Computed values

| Compound | Symmetry | Case | Functional | Remark | Result | measured |
|---|---|---|---|---|---|---|
| ordered AlSCl0.5Br0.5 | Cm | - | r²SCAN+D3(BJ) | without LO-TO splitting | top zone-centre optical mode 565 cm-1 | - |
| SrCaMgAsBi | Cmc21 | on the lattice of SrCaMgAsSb | HSE | - | computed energy band gap 1.4 eV | - |
| Li2ThGeSe3S | Pm | - | GGA-PBEsol | - | bulk modulus K 43 GPa | - |
| LaNiGa5 | P4/mmm | - | r²SCAN | - | formation energy per atom -0.4 eV/atom | - |
| Ti2RuPtGa2 | P-6m2 | - | rVV10 | - | average volume per atom 15 Å³ per atom | - |
| YRhCuZn | F-43m | on the lattice of YRhPdZn | HSE | - | computed energy band gap 0.0 eV | - |
| IrRhPt10 | I4/mmm | - | GGA-PBEsol | - | average volume per atom 15 Å³ per atom | - |
| ScPtLi2 | P4/mmm | at 10 GPa | r²SCAN | - | density of states N(E) averaged over approximately E_F ± 0.2 eV 0.505 states/eV per atom; average v_F 4.564 10⁵ m/s | - |
| LiLuPtSn | F-43m | - | r²SCAN+rVV10 | - | hole effective mass (harmonic mean over directions) 0.225 m0 | - |
| CuAuGaBO4 | I-4 | - | PBEsol+D3(BJ) | - | density of states N(E) averaged over approximately E_F ± 0.2 eV 0.633 states/eV per atom | - |
| Nb2AlC | R-3m | +3% biaxial strain in the (0001) plane | PET-MAD-S 1.6 (machine-learned potential) | - | average volume per atom 15 Å³ per atom | - |
| NbCo | P4/mmm | - | GGA-PBEsol | - | density of states N(E) averaged over approximately E_F ± 0.4 eV 1.107 states/eV per atom; highest zone-center phonon frequency of the computed cell 278.7 cm-1 | - |
| Zn2CdHgS3Se | Amm2 | +2.25% biaxial strain in the (100) plane, other dimensions held | HSE | without LO-TO splitting | top zone-centre optical mode 282 cm-1 | - |
| InAl3P3Bi | P3m1 | - | HSE | - | average volume per atom 24 Å³ per atom | - |
| WGe2 | I4/mmm | - | GGA-PBEsol | without LO-TO splitting | top zone-centre optical mode 273 cm-1 | - |
| chalcostibite CuSbS2 | - | -1.2% biaxial strain in the (100) plane | GGA-PBEsol | - | ΔE vs. the undeformed cell 2.518 meV per atom; mean in-plane normal stress in the tension-positive convention -1.717 GPa | - |
| hexagonal BN | - | - | HSE | - | computed energy band gap 5.5 eV | band gap 6.08 eV (hexagonal layered, two-photon excitation spectroscopy) |
| In2Al4Sb3As3 | P3m1 | - | GGA-PBEsol | without LO-TO splitting | top zone-centre optical mode 334 cm-1 | - |
| ordered ZnSi0.5Ge0.5P0.5As1.5 | P1 | - | HSE | - | computed smallest valence-to-conduction band gap at the same k-point 1.819 eV | - |
| ordered Mg0.5Zn0.5Se | P3m1 | - | MACE-MPA-0 (machine-learned potential) | - | bulk modulus K 50 GPa | - |
| ordered InP0.25As0.5Sb0.25 | R3m | - | GFN1-xTB (tight binding) | - | average volume per atom 29 Å³ per atom | - |
| Cs2LiTlCl6 | Fm-3m | +1% biaxial strain in the (001) plane | SevenNet-l3i5 (machine-learned potential) | - | ΔE vs. the undeformed cell 0.348 meV per atom; mean in-plane normal stress in the tension-positive convention 0.183 GPa | - |
| Bi2Se3 | P21/m | - | r²SCAN | - | average volume per atom 32 Å³ per atom | Bi2Se3 (R-3m): volume 28.38 Å³/atom (diffraction) |
| TaNbN2 | P31m | - | BEEF-vdW | - | average volume per atom 12 Å³ per atom | - |